Within PBEsol, defect chalcopyrite HgAl2S4 is found to have a volume per atom of 22.2 Å3/atom. When it is measured, the volume is 22.07 Å³/atom (diffraction).
Within HSE06, wurtzite aluminum monophosphide ([11-20]–[0001] shear strain: +1.12%) is found to have a calculated lowest direct bandgap of 3.267 eV. In the lab, unstrained AlP (F-43m) shows a smallest direct gap of 3.6 eV (298 K).
Within LDA, Li2SeO3 (space group Cc) (remark: without LO-TO splitting) is found to have an ω_max(Γ) of 792 cm⁻¹.
Ti2TaW3Al10 (space group P4mm) was studied in LDA, where its ΔE_f equals -0.21 eV atom⁻¹.
Ta3Cr3C4 (space group P3m1, #156) was studied in MACE-MPA-0 (machine-learned potential), where its single-crystal elastic constant C44 equals 86.09 GPa.
VMoN2 (space group P-3m1) (+3% biaxial strain in the (0001) plane, other dimensions held) was studied in WC, where its electronic density of states near the Fermi level (within about 0.2 eV) equals 0.510 states/eV per atom, its mean Fermi speed equals 4.532 10⁵ m/s, its total energy per atom referenced to zero strain equals 38.36 meV per atom and its average in-plane stress (σ_xx + σ_yy)/2 (tensile > 0) equals 21.27 GPa.
Within PBE, Sr2TiMnO6 (space group P4/mmm, #123) is found to have a largest on-site spin moment of 2.577 Bohr magnetons.
Ga5NAs4 (space group R3m) was studied in LDA, where its volume per atom equals 20.2 Å3/atom.
Within LDA, NaCl-type argentous fluoride is found to have a volume per atom of 13.7 Å3/atom. In the lab, it shows a volume of 14.89 Å³/atom (diffraction).
PtCoSi2 (space group Pmc21, #26) (+1.2% axial strain in the [100] direction) was studied in PBE, where its volume per atom equals 13.5 Å3/atom.
Mg4MnO5 (space group R-3m, #166) (+0.8% axial strain in the [0001] direction) was studied in PBE, where its net spin moment equals 0.50 Bohr magnetons per atom.
Ag11CuSn4 (space group Pm) (-3% biaxial strain in the (001) plane) was studied in SevenNet-0 (machine-learned potential), where its volume per atom equals 19.0 Å3/atom.
Within PBEsol, Cd2SeTe (space group P-4m2, #115) is found to have a K_0 of 46 GPa.
Within r2SCAN, lead(II) zirconate (PbZrO3) (space group Amm2, #38) is found to have a longest Zr–X distance (X = first-shell neighbor) of 2.218 angstrom.
Within r2SCAN, IrPtCu2Al8 (space group C222, #21) (remark: doubtful: it includes the strain energy of another functional's geometry) is found to have a ΔE_f of -0.44 eV atom⁻¹.
Within PW91, orthorhombic tungsten diphosphide (+2.4% axial strain along [100] at fixed cross-section) is found to have an electronic density of states near the Fermi level (within about 0.2 eV) of 0.188 states/eV per atom.
Within PBE+D3(BJ), Zn2PF (space group P-6m2, #187) is found to have a volume per atom of 16.7 Å3/atom.
rock-salt ZrN (space group Fm-3m) (+2.4% biaxial strain in the (001) plane) was studied in rSCAN, where its calculated band gap equals 0.00 eV. Measurements on unstrained ZrN (NaCl type, Fm-3m) find a band gap of 0 eV (a metal, no gap).
cesium silicofluoride (Cs2SiF6) (space group Fm-3m, #225) (external pressure of 5 GPa) was studied in r2SCAN (remark: without LO-TO splitting), where its ω_max(Γ) equals 740 cm⁻¹. Experiment gives Cs2SiF6 (Fm-3m) at ambient pressure a highest zone-centre phonon of 723 cm⁻¹ (powder, infrared absorption in Nujol mull).
KInS2 (space group R-3m, #166) (lattice parameters set to KLuS2 values) was studied in rSCAN, where its calculated band gap equals 2.33 eV.
InGaAs2 (space group Pmmn, #59) was studied in PBEsol, where its volume per atom equals 24.5 Å3/atom.
Within PBE, a 2D slab of WV2S6 is found to have an electron work function of 5.90 eV.
Within PET-OMat-S (machine-learned potential), Cd2STe (space group P-4m2) (+1.5% biaxial strain in the (110) plane, other dimensions held) is found to have a lowest zone-center optical phonon frequency (negative if imaginary) of 43.56 cm⁻¹.
Within PET-OMAD-S (machine-learned potential), In4Al2P3Sb2As (space group Cm, #8) is found to have a G_VRH of 25.88 GPa, a Young's modulus (Voigt–Reuss–Hill average) of 67.63 GPa, a polycrystalline Poisson's ratio ν (Hill average) of 0.307, an empirically predicted hardness H_V of 3.907 GPa, a polycrystalline longitudinal sound velocity of 4.398 km s⁻¹ and an aggregate shear-wave velocity V_S of 2.321 km s⁻¹.